Formula, Symmetry, System, Functional, Volume [Å^3/atom], measured
tetragonal CaCuO2, P4/mmm, under biaxial strain of +2% in the (100) plane, DFT (PBE), 12.5, -
fcc Zr, -, -, PET-OMAD-S (machine-learned potential), 22.2, Zr (Im-3m): volume 23.72 Å³/atom (diffraction)
AlB2-type B2Ti, -, -, DFT (PBE), 8.6, volume 8.59 Å³/atom (diffraction)
orthorhombic O8Ti3Zr, C222, -, DFT-LDA, 11.8, -